First-principles data

HSE06 predicts that RbLaF4 (Pnma, orthorhombic) has a volume per atom of 17.0 Å³/atom. Experiment gives it a volume of 16.84 Å³/atom (295 K, diffraction).
r2SCAN gives LiFePt2 (I4/mmm, tetragonal) a volume per atom of 13.5 Å³/atom.
r2SCAN predicts that PaPtGa (Pnma, orthorhombic) has a volume per atom of 19.6 Å³/atom.
PBE gives Ti2Ni2GeSi (Pmc2_1, orthorhombic) a volume per atom of 13.6 Å³/atom.